When Ge1 Li3 Pt4 (space group I4/mmm) (spin-orbit: if heavy) is calculated with Ziman's formula (on r2SCAN's electron-phonon coupling, with PBEsol's spin-orbit correction), the rise of the phonon-limited resistivity with temperature at 300 K in r2SCAN, with any correction for spin-orbit coupling is 0.368 % per K.

We ran G0W0 with spin-orbit coupling on B2 S4 Zn1 (space group I-4) and found that its calculated band gap is 4.11 eV.

When Ca1 N2 Ta1 (space group R-3m) is calculated with r²SCAN, the density is 8.61 g/cm³, the energy above competing phases is 16 meV/atom, the cohesive energy is 6.34 eV/atom and the states at Fermi level is 0.31 per eV per atom.

When Ir1 Mg1 O6 Ti1 (space group P4<sub>2</sub>nm) is calculated with r2SCAN+U, the shear modulus is 80 GPa and the Young's modulus is 210 GPa.

When scheelite-type calcium molybdenum oxide is calculated with MPB, on r2SCAN with the gap of HSE06, the shortest wavelength at which a waveguide's dispersion is anomalous is 626 nm.

We ran strained cells' stresses (r2SCAN+rVV10) on Bi1 Ge1 Te3 (space group R-3) (temperature: 600, bands: hse06, carriers: holes, doping: 19) and found that its longitudinal modulus, as AMSET was given it is 43 GPa.

When Ga8 Rh1 (space group I4/mcm) is calculated with r²SCAN, the formation energy is -0.17 eV per atom.

We ran r2SCAN+D4 on the (10-10) surface of W6Mo (space group R-3m) and found that its surface energy is 3.91 J/m².

When Ca1 F3 Tl1 (space group R3c) is calculated with HSEsol, the calculated band gap is 5.50 eV.

When Ca1 Pr2 Y1 Zn2 (space group P4/mmm) is calculated with r²SCAN, the bulk modulus is 37 GPa.

When ReO3 (space group P6/mmm) is calculated with r²SCAN (remark: the magnetic order is undecided), the net magnetic moment is 0.09 μB per atom.

We ran r2SCAN+rVV10 on Al1 As1 Ge1 (space group Imm2) and found that its volume is 22.9 Å³ per atom.

When Ti(NH<sub>3</sub>)<sub>2</sub>(CH<sub>4</sub>)F<sub>4</sub>·H<sub>2</sub>O (space group P1) is calculated with r2SCAN+rVV10, the bulk modulus is 11 GPa.

When rhombohedral molybdenum(IV) sulfide is calculated with r2SCAN+D4, the bulk modulus is 55 GPa. Experimentally, it has a bulk modulus of 49 GPa (3-layer polytype, powder, 300 K, synchrotron X-ray diffraction).

When In2 Mo1 N4 (space group Fd-3m) is calculated with r2SCAN+rVV10, the density is 7.12 g/cm³, the energy above competing phases is 153 meV/atom and the cohesive energy is 4.50 eV/atom.

When Al2 Ba1 Ge2 (space group Pnma) (temperature: 300) is calculated with Boltzmann equation in PET-MAD, on a structure that the potential relaxed and DFT didn't, the mean lattice thermal conductivity at 300 K by the Boltzmann equation in a learned potential is 4.25 W/(m K), the lattice thermal conductivity in its best direction at 300 K by the Boltzmann equation in a learned potential is 6.50 W/(m K), the lattice thermal conductivity in its worst direction at 300 K by the Boltzmann equation in a learned potential is 2.94 W/(m K), the ratio of the best direction's lattice thermal conductivity to the worst's at 300 K by the Boltzmann equation in a learned potential is 2.21, the mean lattice thermal conductivity with one isotope of each element at 300 K by the Boltzmann equation in a learned potential is 4.45 W/(m K) and the mean width of the phonons, as a share of their frequency, at 300 K by the Boltzmann equation in a learned potential is 0.84 %.